VNbSi₄ [C2/m, #12] was studied in DFT (r2SCAN), where its enthalpy of formation equals -0.38 eV/atom.
Tl3AsSe3 [R3m] was studied in PET-MAD-S 1.6 (machine-learned potential), where its average volume per atom equals 30.5 Å³/atom. In the lab, it shows a volume of 28.50 Å³/atom (diffraction).